{"formula": "ordered Cd0.5Zn0.5S0.5Se0.5", "sg": "P3m1, trigonal", "case": "at 1 GPa", "xc": "DFT-LDA", "volume [Å³ per atom]": 22.3}
{"formula": "SnFe3", "sg": "Fm-3m, cubic", "xc": "MACE-MPA-0 (machine-learned potential)", "remark": "without LO-TO splitting", "highest zone-center phonon [cm⁻¹]": 225}
{"formula": "iridium oxide (IrO2)", "sg": "P4_2/mnm, tetragonal", "case": "-3% biaxial strain in the (001) plane", "xc": "DFT (PBE)", "volume [Å³ per atom]": 10.5, "lab value": "unstrained IrO2 (P42/mnm): volume 10.68 Å³/atom (diffraction)"}
{"formula": "ordered Sn0.1Si0.4Ge0.5", "sg": "Cm, monoclinic", "case": "+2.4% biaxial strain in the (010) plane", "xc": "GFN1-xTB (tight binding)", "energy relative to the unstrained cell [meV/atom]": 11.59, "mean in-plane stress, positive in tension [GPa]": 3.157}
{"formula": "Hf4CN2", "sg": "Cmme, orthorhombic", "case": "at 2.5 GPa", "xc": "r2SCAN meta-GGA", "volume [Å³ per atom]": 13.3}
{"formula": "Zr2SnBaO6", "sg": "Pmm2, orthorhombic", "xc": "r2SCAN meta-GGA", "volume [Å³ per atom]": 14.8}
{"formula": "L12 ZnPt3", "xc": "DFT (PBEsol)", "elastic constant C44 [GPa]": 111.4, "Poisson's ratio (Hill average)": 0.350, "longitudinal speed of sound in a polycrystal [km/s]": 4.379, "transverse speed of sound in a polycrystal [km/s]": 2.102, "elastic Debye temperature [K]": 288.3}
{"formula": "ordered In0.75Ga0.25N", "sg": "Pm, monoclinic", "xc": "GFN1-xTB (tight binding)", "volume [Å³ per atom]": 16.1}
{"formula": "GaTeCl", "case": "sheet", "xc": "PBE+D3(BJ)", "electron affinity [eV]": 4.35}
{"formula": "TlCr2", "sg": "I4/mmm, tetragonal", "xc": "DFT (PBEsol)", "lattice constant a [Å]": 3.032, "lattice constant c [Å]": 9.540, "density [g/cm³]": 11.68, "mean distance to the nearest neighbour [Å]": 2.536, "shortest distance from Tl to its first shell of neighbours [Å]": 2.842, "longest distance from Tl to its first shell of neighbours [Å]": 3.032}
{"formula": "GaCuSeTe", "sg": "I2_12_12_1, orthorhombic", "case": "+1% biaxial strain in the (001) plane", "xc": "DFT-LDA", "energy relative to the unstrained cell [meV/atom]": 1.217, "mean in-plane stress, positive in tension [GPa]": 0.828}
{"formula": "Ni3CoFe2B6", "sg": "Amm2, orthorhombic", "xc": "DFT (PBEsol)", "lattice constant a [Å]": 2.997, "lattice constant b [Å]": 8.545, "lattice constant c [Å]": 7.261, "density [g/cm³]": 7.350, "mean distance to the nearest neighbour [Å]": 1.949, "shortest distance from Co to its first shell of neighbours [Å]": 2.087}
{"formula": "BaCaTi2O6", "sg": "I-42m", "case": "+2.4% biaxial strain in the (100) plane", "xc": "PET-MAD-S 1.6 (machine-learned potential)", "volume [Å³ per atom]": 12.4}
{"formula": "NiIr2TaSi4", "sg": "Pm, monoclinic", "xc": "PET-OMat-S (machine-learned potential)", "shear modulus (Hill average) [GPa]": 25.50, "Young's modulus (Hill average) [GPa]": 72.73, "Poisson's ratio (Hill average)": 0.426, "longitudinal speed of sound in a polycrystal [km/s]": 4.302, "transverse speed of sound in a polycrystal [km/s]": 1.541, "elastic Debye temperature [K]": 215.0}
{"formula": "CuPt-ordered InAs0.5Sb0.5", "sg": "R3m, rhombohedral", "case": "+1.5% biaxial strain in the (10-10) plane", "xc": "DFT (PBEsol)", "remark": "doubtful", "density of states within about 0.2 eV of the Fermi level [states/eV per atom]": 0.039}
{"formula": "anatase titanium dioxide", "sg": "I4_1/amd, tetragonal", "xc": "PBE+U", "volume [Å³ per atom]": 11.8, "lab value": "volume 11.35 Å³/atom (298 K, diffraction)"}
{"formula": "Ni3PtGeSi", "sg": "P3m1, trigonal", "xc": "PET-OMat-S (machine-learned potential)", "shear modulus (Hill average) [GPa]": 48.61, "Young's modulus (Hill average) [GPa]": 134.5, "elastic constant C11 [GPa]": 286.0, "elastic constant C12 [GPa]": 198.6, "elastic constant C13 [GPa]": 139.6, "elastic constant C33 [GPa]": 237.8}
{"formula": "bismuth antimonate (BiSbO4)", "sg": "Cmmm, orthorhombic", "case": "+2.4% uniaxial strain along [010]", "xc": "DFT (PBE)", "longest distance from Sb to its first shell of neighbours [Å]": 2.103, "mean transverse strain [%]": -0.223}
{"formula": "FeGeSi", "sg": "Ima2", "case": "no spin", "xc": "DFT (PBEsol)", "lattice constant a [Å]": 4.920, "lattice constant b [Å]": 5.585, "lattice constant c [Å]": 5.575, "density [g/cm³]": 6.788, "mean distance to the nearest neighbour [Å]": 2.413}
{"formula": "TaSbO5", "sg": "Pm, monoclinic", "case": "-1.6% biaxial strain in the (100) plane", "xc": "DFT (PBE)", "electron effective mass [electron masses]": 0.49}
{"formula": "Ni2CoFe3", "sg": "C2/m, monoclinic", "case": "+1% uniaxial strain along [001]", "xc": "PET-OMat-S (machine-learned potential)", "energy relative to the unstrained cell [meV/atom]": 0.696, "uniaxial stress, positive in tension [GPa]": 1.890}
{"formula": "W6Ta", "sg": "I4/mmm, tetragonal", "case": "+1.5% biaxial strain in the (001) plane", "xc": "PET-MAD-S 1.6 (machine-learned potential)", "energy relative to the unstrained cell [meV/atom]": 8.791, "mean in-plane stress, positive in tension [GPa]": 5.689}
{"formula": "Bh-ordered PtCo", "xc": "DFT (PBEsol)", "density of states within about 0.2 eV of the Fermi level [states/eV per atom]": 0.993, "mean Fermi velocity [10⁵ m/s]": 3.667, "spin polarisation near the Fermi level [%]": -64.10, "largest spin moment on one atom [μB]": 1.893, "lab value": "PtCo (P4/mmm): ordered moment 1.7 μB (powder, for Co, neutron diffraction)"}
{"formula": "WTaTiSi6", "sg": "P2, monoclinic", "case": "-3% uniaxial strain along [001]", "xc": "r2SCAN meta-GGA", "density of states within about 0.2 eV of the Fermi level [states/eV per atom]": 0.306, "energy relative to the unstrained cell [meV/atom]": 15.52, "uniaxial stress, positive in tension [GPa]": -12.11}
{"formula": "PbCdF4", "sg": "P4/mmm", "case": "+3% uniaxial strain along [110]", "xc": "DFT (PBE)", "volume [Å³ per atom]": 15.9}
{"formula": "ordered Sn0.5Ge0.5O2", "sg": "I4_1/a, tetragonal", "xc": "PET-MAD-S 1.6 (machine-learned potential)", "bulk modulus [GPa]": 200}
{"formula": "titanium ditelluride (TiTe2)", "case": "sheet, +1.2% biaxial strain in its plane", "xc": "DFT-LDA", "work function [eV]": 5.07}
{"formula": "AlIn3NSb3", "sg": "Pmm2, orthorhombic", "case": "+1% biaxial strain in the (001) plane", "xc": "PET-OMat-S (machine-learned potential)", "energy relative to the unstrained cell [meV/atom]": 1.104, "mean in-plane stress, positive in tension [GPa]": 0.608}
{"formula": "ZnMnCd2S4", "sg": "Cm, monoclinic", "xc": "HSEsol", "theoretical band gap [eV]": 1.99}
{"formula": "NiFe", "sg": "Pm-3m, cubic", "xc": "DFT (PBE)", "magnetic moment [μB per atom]": 1.77, "lab value": "NiFe (alloy, Fm-3m): saturation moment per atom 1.64 μB (magnetic induction)"}
{"formula": "NbTaTiSi6", "sg": "P2, monoclinic", "xc": "DFT-LDA", "formation energy [eV per atom]": -0.64}
{"formula": "Ga4CaO7", "sg": "C2/c, monoclinic", "xc": "HSE06@PBE", "theoretical smallest direct gap [eV]": 4.163}